Calculated properties

Compound	Space group	Case	Method	Remark	Result	experiment
low cristobalite (O2Si)	-	uniaxial strain ∥ [110]: -1%	BKS (force field)	-	E_strained − E_unstrained 0.246 meV per atom; uniaxial stress (tension positive) -0.579 GPa	-
CdCl4Ni	-	two-dimensional crystal	DFT (PBE)	-	net magnetization 0.33 μB/atom	-
C2SiTi	P3m1	-	PW91	-	calculated band gap Eg 0.97 eV	-
MoN2V	P4/mmm	-	hybrid DFT (HSE06)	doubtful	calculated band gap Eg 0.00 eV	-
C3NNb4	Pm-3m	-	DFT (PBE)	-	ρ_calc 7.854 g/cc; mean nearest-neighbour (NN) spacing 2.234 Å; unit-cell parameter a 4.467 Å; average Nb-site bond length (6 nearest neighbors) 2.234 Å	-
HfN4Zr3	Pm-3m	-	r2SCAN+SOC	doubtful: it includes the strain energy of another functional's geometry	heat of formation -1.92 eV per atom	-
orthorhombic NiGe	Pnma	+1.6% uniaxial strain along [100], other dimensions held	PW91	-	electronic DOS in a window of about ±0.2 eV centered on the Fermi energy 0.275 states/eV per atom	-
HfZrN2F2	P-4m2	+3% uniaxial strain along [110]	DFT (PBEsol)	without LO-TO splitting	ω_max(Γ) 647 cm-1	-
PtPb4	P4/nbm	-	SCAN	doubtful: the k-mesh, or the interpolation on it, may be too coarse	electronic DOS in a window of about ±0.2 eV centered on the Fermi energy 0.460 states/eV per atom	-
As2MgO7Zn	C2	-	DFT (PBEsol)	-	unit-cell parameter a 10.39 Å; cell parameter along the b axis 8.626 Å; cell parameter along the c axis 6.388 Å; ρ_calc 4.497 g/cc; mean nearest-neighbour (NN) spacing 1.767 Å; lattice parameter β (conventional cell) 115.0 degrees	-
Ca2ClF3	R3m	-	DFT (PBEsol)	-	volume per atom 16.5 Å^3/atom	-
CuBr2	C2/m	-0.8% biaxial strain in the (001) plane	PBE+D3(BJ)	-	volume per atom 24.2 Å^3/atom	unstrained CuBr2 (C2/m): volume 25.58 Å³/atom (293 K, diffraction)
Sn2ZrNbO6	Pmm2	-	MACE-MPA-0 (machine-learned potential)	-	volume per atom 15.1 Å^3/atom	-
ReTe4W	P-6m2	-	optB88-vdW	-	volume per atom 27.6 Å^3/atom	-
Zn6SeSTe4	P3	-	SevenNet-l3i5 (machine-learned potential)	-	C44 16.03 GPa; Poisson's ratio (Voigt–Reuss–Hill average) 0.328; aggregate compressional wave velocity VP 3.760 km s⁻¹; polycrystalline transverse sound velocity 1.902 km s⁻¹; θD from the mean sound velocity 211.7 K	-
HgTe2Zn	P3m1	-	hybrid DFT (HSE06)	-	calculated min. direct gap 0.533 eV	-
TiSi2O6	C222	-	DFT (r2SCAN)	-	calculated min. direct gap 4.759 eV	-
Mg2PbSe3	P-3m1	-	DFT (PBEsol)	-	heat of formation -0.99 eV per atom	-
Al2In3N6Sc	P31m	-	DFT (PBEsol)	-	volume per atom 13.5 Å^3/atom	-
BaCaO6Ti2	Fm-3m	cell parameters taken from BaSrTi2O6	BLYP	-	average electron effective mass 0.57 mₑ	-
Li2O6TeZr	R3	-	r2SCAN+D3(BJ)-ATM+SOC	-	volume per atom 10.6 Å^3/atom	volume 10.70 Å³/atom (diffraction)
YGaAl2N4	C2/m	+1% uniaxial strain along [100]	DFT (r2SCAN)	-	volume per atom 10.3 Å^3/atom	-
Pb2TiMoO6	Fm-3m	-	DFT (PBE)	-	ρ_calc 8.510 g/cc; mean nearest-neighbour (NN) spacing 2.162 Å; unit-cell parameter a 7.993 Å; average Pb-site bond length (12 nearest neighbors) 2.826 Å	-
SnSi5C4Ge2	P3m1	-	DFT-LDA	doubtful: it includes the strain energy of another functional's geometry	heat of formation 0.34 eV per atom	-